Simulation summary

We ran r²SCAN on Y$_2$Th$_2$N$_3$ (R$\bar{3}$m) (remark: the magnetic order is undecided) and found that its largest atom-resolved magnetic moment is 0.10 μB, its magnetisation μ$_{0M}$ is 0.08 T and its abs(P(E$_F$)) is 49 %.
We ran r²SCAN on MnFeCo$_4$AlSi (P4/mmm) and found that its largest atom-resolved magnetic moment is 3.07 μB, its magnetisation μ$_{0M}$ is 1.32 T, its abs(P(E$_F$)) is 99 % and its min(E$_{non}$-FM) − E$_{FM}$ is 108 meV per magnetic atom.
We ran r²SCAN+U on CaCoTi$_2$O$_6$ (P4$_2$/nmc) (remark: the magnetic order is undecided) and found that its largest atom-resolved magnetic moment is 2.56 μB, its magnetisation μ$_{0M}$ is 0.00 T and its min(E$_{non}$-FM) − E$_{FM}$ is 0.0 meV per magnetic atom.
We ran r²SCAN on MnAuSn (F-43m) and found that its largest atom-resolved magnetic moment is 4.25 μB, its magnetisation μ$_{0M}$ is 0.77 T, its abs(P(E$_F$)) is 25 % and its min(E$_{non}$-FM) − E$_{FM}$ is 114 meV per magnetic atom. In the lab, it shows an ordered moment of 3.8 μB (for Mn) and a saturation moment per atom of 1.267 μB (saturation magnetisation).
We ran r²SCAN on CuMgVO$_4$(OH) (P2$_1$2$_1$2$_1$) and found that its largest atom-resolved magnetic moment is 0.68 μB, its magnetisation μ$_{0M}$ is 0.13 T and its min(E$_{non}$-FM) − E$_{FM}$ is 1 meV per magnetic atom.
When Gd$_2$W$_2$MoO$_{12}$ (P2$_1$2$_1$2$_1$) is calculated with HSE06 (remark: the magnetic order is undecided), the largest atom-resolved magnetic moment is 6.87 μB, the magnetisation μ$_{0M}$ is 0.00 T and the min(E$_{non}$-FM) − E$_{FM}$ is 0.0 meV per magnetic atom.
We ran r²SCAN+U on Cu2FeO2(BO3) (P21/c) and found that its largest atom-resolved magnetic moment is 4.01 μB and its magnetisation μ$_{0M}$ is 0.00 T.
When MnCoB$_2$ (Pmn2$_1$) is calculated with r²SCAN (remark: the magnetic order is undecided), the largest atom-resolved magnetic moment is 2.23 μB, the magnetisation μ$_{0M}$ is 0.00 T, the abs(P(E$_F$)) is 0.00 % and the min(E$_{non}$-FM) − E$_{FM}$ is -3 meV per magnetic atom. When Co0.5Mn0.5B (alloy, Pnma) is measured, the saturation moment per atom is 0.4245 μB (VSM).
We ran r²SCAN on Ta$_5$MnFe$_6$Sb$_6$ (P$\bar{4}$m2) (remark: the magnetic order is undecided) and found that its largest atom-resolved magnetic moment is 3.74 μB, its magnetisation μ$_{0M}$ is 0.08 T, its abs(P(E$_F$)) is 100 % and its min(E$_{non}$-FM) − E$_{FM}$ is 0.0 meV per magnetic atom.
We ran r²SCAN+U on CuZnF$_4$ (C2/m) and found that its largest atom-resolved magnetic moment is 0.81 μB, its magnetisation μ$_{0M}$ is 0.00 T and its min(E$_{non}$-FM) − E$_{FM}$ is -2 meV per magnetic atom.
When chromium(III) tantalate (P2/m) is calculated with r²SCAN+U, the largest atom-resolved magnetic moment is 2.47 μB, the magnetisation μ$_{0M}$ is 0.00 T and the min(E$_{non}$-FM) − E$_{FM}$ is -1 meV per magnetic atom.
We ran r²SCAN+rVV10 on Sc$_4$Mg$_4$O$_3$ (F$\bar{4}$3m) (remark: the magnetic order is undecided) and found that its largest atom-resolved magnetic moment is 0.16 μB, its magnetisation μ$_{0M}$ is 0.13 T and its abs(P(E$_F$)) is 9 %.
When InMoO4 (Cmmm) is calculated with r²SCAN+U (remark: the magnetic order is undecided), the largest atom-resolved magnetic moment is 0.56 μB, the magnetisation μ$_{0M}$ is 0.16 T and the min(E$_{non}$-FM) − E$_{FM}$ is 0.0 meV per magnetic atom.
We ran r²SCAN+U+rVV10 on SrCu$_2$O$_3$ (Cmmm) and found that its largest atom-resolved magnetic moment is 0.59 μB, its magnetisation μ$_{0M}$ is 0.00 T and its min(E$_{non}$-FM) − E$_{FM}$ is -168 meV per magnetic atom.
We ran r²SCAN+U on SmCuO3 (R-3c) (remark: 4f moments left out) and found that its largest atom-resolved magnetic moment is 0.82 μB, its magnetisation μ$_{0M}$ is 0.00 T and its min(E$_{non}$-FM) − E$_{FM}$ is -216 meV per magnetic atom.
We ran r²SCAN+U on copper(II) hexafluorotitanate (P$\bar{1}$) and found that its largest atom-resolved magnetic moment is 0.84 μB, its magnetisation μ$_{0M}$ is 0.00 T and its min(E$_{non}$-FM) − E$_{FM}$ is -0.8 meV per magnetic atom.
When kamiokite (Fe$_2$Mo$_3$O$_8$) is calculated with r²SCANh, the largest atom-resolved magnetic moment is 3.49 μB, the magnetisation μ$_{0M}$ is 0.00 T and the min(E$_{non}$-FM) − E$_{FM}$ is -4 meV per magnetic atom. When Fe2Mo3O8 (P63mc) is measured, the ordered moment is 4.6 μB (for Fe, 4.2 K, neutron powder diffraction).
We ran r²SCAN on Fe$_2$CoRu (Fm$\bar{3}$m) and found that its largest atom-resolved magnetic moment is 3.16 μB, its magnetisation μ$_{0M}$ is 2.11 T, its abs(P(E$_F$)) is 28 % and its min(E$_{non}$-FM) − E$_{FM}$ is 160 meV per magnetic atom.
When Ni$_2$FeO$_3$ (Immm) is calculated with r²SCAN, the largest atom-resolved magnetic moment is 3.32 μB, the magnetisation μ$_{0M}$ is 0.00 T and the min(E$_{non}$-FM) − E$_{FM}$ is -125 meV per magnetic atom.
We ran r²SCAN on RbCo$_4$Te$_4$ (C2/m) and found that its largest atom-resolved magnetic moment is 2.11 μB, its magnetisation μ$_{0M}$ is 0.00 T, its abs(P(E$_F$)) is 0.00 % and its min(E$_{non}$-FM) − E$_{FM}$ is -31 meV per magnetic atom.
We ran r²SCAN+U on La7Mo7O30 (R3) (remark: the magnetic order is undecided) and found that its largest atom-resolved magnetic moment is 0.45 μB, its magnetisation μ$_{0M}$ is 0.06 T and its min(E$_{non}$-FM) − E$_{FM}$ is 0.0 meV per magnetic atom.
We ran r²SCAN on ordered Zr$_{0.5}$Ti$_{0.5}$Fe$_2$ (F$\bar{4}$3m) and found that its largest atom-resolved magnetic moment is 2.51 μB, its magnetisation μ$_{0M}$ is 0.95 T and its abs(P(E$_F$)) is 8 %.
We ran r²SCAN on AgCu$_2$Cd$_2$V$_3$O$_{12}$ (I4$_1$/a) (remark: the magnetic order is undecided) and found that its largest atom-resolved magnetic moment is 0.68 μB, its magnetisation μ$_{0M}$ is 0.00 T and its min(E$_{non}$-FM) − E$_{FM}$ is -2 meV per magnetic atom.
We ran r²SCAN+rVV10 on Nb$_2$VGa$_2$ (P4/mbm) (remark: the magnetic order is undecided) and found that its largest atom-resolved magnetic moment is 0.73 μB, its magnetisation μ$_{0M}$ is 0.04 T, its abs(P(E$_F$)) is 12 % and its min(E$_{non}$-FM) − E$_{FM}$ is 0.0 meV per magnetic atom.
We ran r²SCAN on AgNi$_4$F$_{12}$ (Pnnn) (remark: the magnetic order is undecided) and found that its largest atom-resolved magnetic moment is 1.57 μB and its magnetisation μ$_{0M}$ is 0.06 T.
We ran r²SCAN on KNbS$_2$ (P2$_1$/m) (remark: the magnetic order is undecided) and found that its largest atom-resolved magnetic moment is 0.14 μB, its magnetisation μ$_{0M}$ is 0.00 T, its abs(P(E$_F$)) is 0.00 % and its min(E$_{non}$-FM) − E$_{FM}$ is -3 meV per magnetic atom.
We ran r²SCAN on FePdP (P-62m) and found that its largest atom-resolved magnetic moment is 2.17 μB, its magnetisation μ$_{0M}$ is 0.00 T, its abs(P(E$_F$)) is 0.00 % and its min(E$_{non}$-FM) − E$_{FM}$ is -82 meV per magnetic atom.
We ran r²SCAN on fcc Fe$_{23}$B$_6$ and found that its largest atom-resolved magnetic moment is 3.08 μB, its magnetisation μ$_{0M}$ is 2.21 T, its abs(P(E$_F$)) is 40 % and its min(E$_{non}$-FM) − E$_{FM}$ is 51 meV per magnetic atom. As measured, it has a saturation magnetisation of 1.7 T (298 K).
We ran r²SCAN+U on iron(III) arsenate (Pbcn) and found that its largest atom-resolved magnetic moment is 4.04 μB, its magnetisation μ$_{0M}$ is 0.00 T and its min(E$_{non}$-FM) − E$_{FM}$ is -82 meV per magnetic atom. Experiment gives FeAsO4 (P21/c) an ordered moment of 4.01 μB (for Fe, 4.2 K, time-of-flight neutron powder diffraction).
We ran r²SCAN on InNb$_2$O$_4$F$_2$ (I4$_1$/amd) and found that its largest atom-resolved magnetic moment is 0.26 μB, its magnetisation μ$_{0M}$ is 0.08 T, its abs(P(E$_F$)) is 99 % and its min(E$_{non}$-FM) − E$_{FM}$ is 15 meV per magnetic atom.
When CoWN$_2$ (P6$_3$/mmc) is calculated with r²SCAN, the largest atom-resolved magnetic moment is 2.27 μB, the magnetisation μ$_{0M}$ is 0.00 T, the abs(P(E$_F$)) is 0.00 % and the min(E$_{non}$-FM) − E$_{FM}$ is -71 meV per magnetic atom.
When NiPtO4 (I41md) is calculated with r²SCAN+U, the largest atom-resolved magnetic moment is 1.33 μB, the magnetisation μ$_{0M}$ is 0.44 T, the abs(P(E$_F$)) is 8 % and the min(E$_{non}$-FM) − E$_{FM}$ is 38 meV per magnetic atom.